We ran SevenNet-0 (machine-learned potential) on In2GaBAs4 (No. 6) and found that its shear modulus (Hill average) is 19.36 GPa, its Young's modulus (Hill average) is 51.90 GPa, its Poisson's ratio (Hill average) is 0.340, its Vickers hardness (empirical estimate) is 2.924 GPa, its longitudinal speed of sound in a polycrystal is 3.837 km/s and its transverse speed of sound in a polycrystal is 1.888 km/s.
When PbSnO3 (Pm-3m) (at 20 GPa) is calculated with r²SCAN, the shear modulus (Hill average) is 119.5 GPa, the Young's modulus (Hill average) is 310.7 GPa, the elastic constant C11 is 462.1 GPa, the elastic constant C12 is 157.8 GPa and the elastic constant C44 is 101.6 GPa.
When In2GaAlS6 (P-6m2) is calculated with PBEsol, the shear modulus (Hill average) is 29.98 GPa, the Young's modulus (Hill average) is 80.26 GPa, the elastic constant C11 is 116.9 GPa, the elastic constant C12 is 83.00 GPa and the elastic constant C13 is 48.32 GPa.
When LiRhNiBi (No. 216) is calculated with MACE-MPA-0 (machine-learned potential), the shear modulus (Hill average) is 15.76 GPa, the Young's modulus (Hill average) is 44.94 GPa, the elastic constant C11 is 103.8 GPa, the elastic constant C12 is 100.0 GPa, the elastic constant C44 is 43.82 GPa and the Poisson's ratio (Hill average) is 0.426.
When NaHgP (No. 129) is calculated with PBE, the shear modulus (Hill average) is 14.62 GPa, the Young's modulus (Hill average) is 39.19 GPa, the elastic constant C11 is 75.89 GPa, the elastic constant C12 is 17.80 GPa, the elastic constant C13 is 27.38 GPa and the elastic constant C33 is 70.35 GPa.
We ran MACE-MPA-0 (machine-learned potential) on Cs2LiInCl6 (No. 123) (remark: doubtful: it relaxed to a cell whose proportions differ from the given one's by over 8%) and found that its shear modulus (Hill average) is 7.17 GPa, its Young's modulus (Hill average) is 18.57 GPa, its elastic constant C11 is 43.44 GPa, its elastic constant C12 is 9.48 GPa, its elastic constant C13 is 9.49 GPa and its elastic constant C33 is 13.68 GPa.
We ran r²SCAN on Ga3As2Sb (P3m1) and found that its shear modulus (Hill average) is 40.55 GPa, its Young's modulus (Hill average) is 100.3 GPa, its elastic constant C11 is 122.7 GPa, its elastic constant C12 is 37.07 GPa, its elastic constant C13 is 29.84 GPa and its elastic constant C33 is 134.7 GPa.
We ran PET-OMat-S (machine-learned potential) on ordered Mo0.5W0.5N (No. 25) and found that its shear modulus (Hill average) is 133.5 GPa, its Young's modulus (Hill average) is 355.7 GPa, its Poisson's ratio (Hill average) is 0.332, its longitudinal speed of sound in a polycrystal is 6.532 km/s, its transverse speed of sound in a polycrystal is 3.275 km/s and its elastic Debye temperature is 503.2 K.
We ran MACE-MPA-0 (machine-learned potential) on ordered ZrNiGe1.5Si0.5 (No. 6) and found that its shear modulus (Hill average) is 44.55 GPa, its Young's modulus (Hill average) is 118.7 GPa, its Poisson's ratio (Hill average) is 0.333, its longitudinal speed of sound in a polycrystal is 4.978 km/s, its transverse speed of sound in a polycrystal is 2.493 km/s and its elastic Debye temperature is 331.8 K.
We ran SevenNet-l3i5 (machine-learned potential) on CaPbTi2O6 (No. 25) and found that its shear modulus (Hill average) is 34.61 GPa, its Young's modulus (Hill average) is 88.29 GPa, its Poisson's ratio (Hill average) is 0.275, its longitudinal speed of sound in a polycrystal is 4.571 km/s, its transverse speed of sound in a polycrystal is 2.545 km/s and its elastic Debye temperature is 353.1 K.
When YGaO3 (No. 156) is calculated with MACE-MPA-0+D3(BJ) (machine-learned potential), the shear modulus (Hill average) is 34.37 GPa, the Young's modulus (Hill average) is 92.17 GPa, the elastic constant C11 is 230.4 GPa, the elastic constant C12 is 126.5 GPa, the elastic constant C13 is 62.20 GPa and the elastic constant C33 is 79.63 GPa.
We ran PET-MAD-S 1.6 (machine-learned potential) on SnGeSi8C10 (R3m) and found that its shear modulus (Hill average) is 157.4 GPa, its Young's modulus (Hill average) is 372.7 GPa, its elastic constant C11 is 424.6 GPa, its elastic constant C12 is 102.0 GPa, its elastic constant C13 is 57.77 GPa and its elastic constant C33 is 486.4 GPa.
We ran PBEsol on diamond cubic Si (Fd-3m) and found that its shear modulus (Hill average) is 61.62 GPa, its Young's modulus (Hill average) is 151.7 GPa, its elastic constant C11 is 156.7 GPa, its elastic constant C12 is 62.40 GPa and its elastic constant C44 is 73.69 GPa. As measured, it has a shear modulus of 66.2 GPa, a Young's modulus of 170 GPa (single crystal, bulk value), a C11 of 165.77 GPa (diamond structure, 298 K), a C12 of 63.9 GPa (diamond cubic, single crystal, 300 K, picosecond acoustics phonon imaging) and a C44 of 80 GPa (cubic, single crystal, 298 K, adiabatic).
When zinc-blende ZnTe is calculated with r²SCAN, the shear modulus (Hill average) is 24.48 GPa, the Young's modulus (Hill average) is 63.11 GPa, the elastic constant C11 is 70.86 GPa, the elastic constant C12 is 39.25 GPa and the elastic constant C44 is 32.83 GPa. When it is measured, the shear modulus is 23 GPa (polycrystal, 298 K), the Young's modulus is 61.3 GPa (bulk sample, nanoindentation), the C11 is 71.5 GPa (cubic, single crystal, 298 K), the C12 is 42.3 GPa and the C44 is 31.3 GPa (298 K).
We ran PET-OMat-S (machine-learned potential) on ordered Sc0.625Al0.375N (No. 12) and found that its shear modulus (Hill average) is 139.9 GPa, its Young's modulus (Hill average) is 342.9 GPa, its Poisson's ratio (Hill average) is 0.225, its longitudinal speed of sound in a polycrystal is 9.740 km/s, its transverse speed of sound in a polycrystal is 5.800 km/s and its elastic Debye temperature is 875.1 K.
When KLuF4 (potassium lutetium tetrafluoride) (No. 166) is calculated with PET-MAD-S 1.6 (machine-learned potential), the shear modulus (Hill average) is 30.75 GPa, the Young's modulus (Hill average) is 78.68 GPa, the elastic constant C11 is 111.3 GPa, the elastic constant C12 is 53.52 GPa, the elastic constant C13 is 32.54 GPa and the elastic constant C33 is 85.74 GPa.